ordered Sc₀.₈In₀.₂N in I4/m, No. 87
functional: MACE-MPA-0 (machine-learned potential)
volume: 11.7 Å³/atom

w-aluminium nitride, [0001] axis strained uniaxially by -1.6%
functional: DFT-PBE
volume: 10.6 Å³/atom
lab value: unstrained AlN (P63mc): volume = 10.43 Å³/atom (diffraction)

MoReTe₄ in P6̄m2, No. 187
functional: rev-vdW-DF2
volume: 25.5 Å³/atom

germanium carbide in P6₃/mmc, No. 194, at 1.5 gigapascals
functional: GFN1-xTB (tight binding)
volume: 17.4 Å³/atom